Calculated properties

According to PBE+U, the barium strontium gadolinium oxide BaSrGd4O8 (Pmc21) has a formation energy of -3.62 eV per atom.
According to r²SCAN, the hafnium titanium molybdenum oxide HfTi2MoO8 (Imm2) has a formation energy of -3.13 eV per atom.
According to r²SCAN, the barium titanium ruthenium oxide Ba2TiRuO6 (Amm2) (remark: doubtful: it includes the strain energy of another functional's geometry) has a formation energy of -2.75 eV per atom.
At the PBEsol level, the magnesium cadmium selenide MgCdSe2 (P3m1) (P3m1 chemical order, 12% hetero-pairs) (remark: doubtful: it includes the strain energy of another functional's geometry) shows a formation energy of -0.86 eV per atom.
According to r²SCAN, silver(I) sulfide (Cmce) has a formation energy of -0.06 eV per atom. Experimentally, Ag2S (α) has a formation enthalpy of -33 kJ/mol (298.15 K).
According to SCAN, Ni2Pt2GeSi3 (Pm) (remark: doubtful: it includes the strain energy of another functional's geometry) has a formation energy of -0.60 eV per atom.
According to SevenNet-0 (machine-learned potential), Ca2Br3I (P-6m2) has a formation energy of -1.95 eV per atom.
At the rev-vdW-DF2 level, the cadmium tin oxide CdSnO2 (P21/m) shows a formation energy of -1.22 eV per atom.
At the LDA level, Fe2SSe (P4mm) shows a formation energy of -0.51 eV per atom.
At the MACE-MPA-0 (machine-learned potential) level, intermetallic Pt3Al7 (Im-3m) shows a formation energy of -0.76 eV per atom.
At the PET-OMat-S (machine-learned potential) level, the indium scandium aluminum nitride In2ScAlN4 (Pm) shows a formation energy of -0.68 eV per atom.
At the vdW-DF-C09 level, GaIn3As3Sb (Pm) shows a formation energy of -0.14 eV per atom.
According to PBE+U, MnCs2Ge3O9 (P63/m) has a formation energy of -2.07 eV per atom.
At the RPBE level, WTiCP (R3m) shows a formation energy of -0.51 eV per atom.
According to PBE, FeCo3GeSi3 (R3) has a formation energy of -0.46 eV per atom.
According to PBE, the neodymium iron cobalt silicide Nd2FeCo17Si8 (Fmmm) has a formation energy of -0.47 eV per atom.
According to LDA, CsCl-type GdAu has a formation energy of -0.85 eV per atom.
At the MACE-MPA-0 (machine-learned potential) level, Heusler GaMnCo2 shows a formation energy of -0.26 eV per atom. When it is measured, the formation enthalpy is -120 kJ/mol (powder, 298 K, high-temperature direct synthesis calorimetry).
At the r²SCAN level, the indium gallium aluminum antimonide InGa2Al3Sb6 (Pm) shows a formation energy of -0.24 eV per atom.
At the WC level, Nb2TaCN2 (C2) (remark: doubtful: it includes the strain energy of another functional's geometry) shows a formation energy of -1.01 eV per atom.
At the r²SCAN level, intermetallic Ag2Pb (P6/mmm) shows a formation energy of 0.14 eV per atom.
According to SevenNet-l3i5+D3(BJ) (machine-learned potential), the gallium indium antimonide GaIn2Sb3 (Cc) has a formation energy of -0.06 eV per atom.
At the LDA level, GeSb2Se4 (I-4m2) shows a formation energy of -0.16 eV per atom.
According to r²SCAN, silver sulfobromide (R32) has a formation energy of -0.27 eV per atom.
According to PBEsol, calcium nitride chloride (P-3m1) has a formation energy of -1.61 eV per atom.
According to LDA+SOC, Al2AsP (P3m1) has a formation energy of -0.53 eV per atom.
At the r²SCAN level, monoclinic zirconium oxide (P21/c) (remark: doubtful: it includes the strain energy of another functional's geometry) shows a formation energy of -3.75 eV per atom. Experiment gives it a formation enthalpy of -1101 kJ/mol (monoclinic).
According to PBE, intermetallic HfGa8 (I4/mmm) has a formation energy of -0.05 eV per atom.
According to r2SCAN+D3(BJ), LaNaTi2O6 (P4/mmm) has a formation energy of -3.37 eV per atom.
At the LDA level, antifluorite Mg2Sn (Fm-3m) shows a formation energy of -0.19 eV per atom. As measured, Mg2Sn (Fm-3m) has a formation enthalpy of -74 kJ/mol (fluorite type, from Mg and grey Sn).
According to PBE, lanthanum copper oxide (Cmce) has a formation energy of -2.60 eV per atom.
At the PBE+D3(BJ) level, ReWS3Te (P3m1) shows a formation energy of -0.42 eV per atom.